Calculated properties

Compound; Symmetry; Case; Functional; Remark; Result; lab value
MnFeGe; P63/mmc; -; GGA-PBEsol; -; mean atomic volume 11.8 Å^3/atom; -
Sn2SSe; R-3m; -; r²SCAN; -; mean atomic volume 25.9 Å^3/atom; -
wurtzite CdS; P63mc; -; GGA-PBEsol; -; mean atomic volume 24.6 Å^3/atom; volume = 25.12 Å³/atom (diffraction)
NiAs-type MoN; -; -; PET-MAD-S 1.6 (machine-learned potential); -; bulk modulus B 302 GPa; MoN (P63mc): bulk modulus = 345 GPa (powder, synchrotron X-ray diffraction in a diamond anvil cell)
CdZn3S4; P3m1; +1.5% biaxial strain in the (0001) plane; GGA-PBEsol; -; calculated smallest direct gap 1.430 eV; Cd0.25Zn0.75S (alloy, P63mc): band gap = 3.2 eV (film, optical absorption)
Sb2CO5; Imm2; -; SevenNet-l3i5+D3(BJ) (machine-learned potential); -; E_f -1.20 eV atom⁻¹; -
InGaSe2; R3m; +3% biaxial strain in the (0001) plane, other dimensions held; PBE+D3(BJ); without LO-TO splitting; ω_max(Γ) 249 1/cm; -
Pb3S2Se; Immm; +1.5% uniaxial strain along [100]; GGA-PBEsol; -; mean atomic volume 26.7 Å^3/atom; -
Mg2TiSiO6; R3; -1% uniaxial strain along [1-100]; RPBE; -; calculated smallest direct gap 3.368 eV; -
SiC; P3m1; -; rVV10; -; mean atomic volume 11.7 Å^3/atom; SiC (R3m): volume = 10.36 Å³/atom (diffraction)
rock-salt LiCl; Fm-3m; -; BLYP; -; calculated smallest direct gap 6.164 eV; band gap = 9.4 eV (NaCl structure)
KAuO2; Cmcm; +2% uniaxial strain along [001]; PBE+D3; -; calculated band gap Eg 1.26 eV; -
Mg2CdZnO4; P4/mmm; -1.5% biaxial strain in the (100) plane, other dimensions held; GGA-PBE; -; calculated smallest direct gap 2.217 eV; -
Cd2SO; P4/mmm; -1% biaxial strain in the (110) plane; r²SCAN; -; calculated smallest direct gap 1.593 eV; -
WTe2; -; two-dimensional structure, -1% biaxial strain in its plane; GGA-PBEsol; -; lowest optical phonon frequency at Γ (imaginary shown as negative) 122.4 1/cm; -
defect chalcopyrite HgGa2Se4; I-4; -; GGA-PBEsol; -; orientationally averaged effective hole mass (harmonic average) 0.210 mₑ; -
SrSiAs; R3; -; PET-OMAD-S (machine-learned potential); without LO-TO splitting; ω_max(Γ) 393 1/cm; -
SrMg2Bi2; P-3m1; -; GGA-PBE; doubtful; calculated band gap Eg 0.41 eV; -
MgAl2HfO6; R32; -; MACE-MPA-0+D3(BJ) (machine-learned potential); without LO-TO splitting; ω_max(Γ) 765 1/cm; -
AlN; P-6m2; -; r²SCAN; -; mean atomic volume 8.8 Å^3/atom; AlN (P63mc): volume = 10.43 Å³/atom (diffraction)
In4GaBAs6; Cm; -; DFT-LDA; -; mean atomic volume 24.0 Å^3/atom; -
L12 Ni3Si; -; +1.2% biaxial strain in the (111) plane; PET-OMat-S (machine-learned potential); -; lowest optical phonon frequency at Γ (imaginary shown as negative) 179.5 1/cm; -
W3MoO12; P4/mmm; +2.4% biaxial strain in the (110) plane, other dimensions held; SevenNet-0 (machine-learned potential); -; "strain energy 24.73 meV per atom; mean biaxial stress (tension positive) 10.92 GPa"; -
Ag3PO3; R3c; -; GGA-PBEsol; -; "mass density 7.232 g/cm³; mean NN distance 1.910 Å; lattice parameter a 7.958 Å; c 10.11 Å; avg. NN distance at the P site (3 neighbors) 1.581 Å"; -
KNbS3; R3m; -; GGA-PBEsol; doubtful: the gap is so narrow that the bands may be inverted; electron band mass 0.42 mₑ; -
Li2AgAl; F-43m; -; GGA-PBEsol; -; "mass density 4.052 g/cm³; mean NN distance 2.705 Å; lattice parameter a 6.247 Å; avg. NN distance at the Al site (8 neighbors) 2.705 Å"; a = 6.35 Å
α-KHF2; I4/mcm; -0.75% uniaxial strain along [110]; HSE06+D3(BJ); -; calculated smallest direct gap 9.365 eV; -
CO2; P6222; -; GGA-PBE; -; relative total energy (P41212 phase taken as zero) 235.8 meV per atom; -
Li2BiNbO6; Amm2; -1.5% uniaxial strain along [010]; GGA-PBE; -; "longest Nb–X distance (X = first-shell neighbor) 2.004 Å; mean strain normal to the load axis 0.466 %"; -
Co3Ag; Pmmm; -; r²SCAN; -; "electronic density of states near the Fermi level (within about 0.2 eV) 0.894 states/eV per atom; mean Fermi speed 3.457 10⁵ m/s; near-EF spin polarization -69.01 %; maximum local spin moment 1.932 μ_B"; -
CdZnSSe; P3m1; -; HSEsol; -; calculated smallest direct gap 1.606 eV; Cd0.5Zn0.5S0.5Se0.5 (wurtzite, P63mc): band gap = 2.43 eV (film, 300 K, optical transmission)
Al2AsSb; P-4m2; on the lattice of Ga2AsSb; GGA-PBEsol; -; lowest optical phonon frequency at Γ (imaginary shown as negative) 70.39 1/cm; -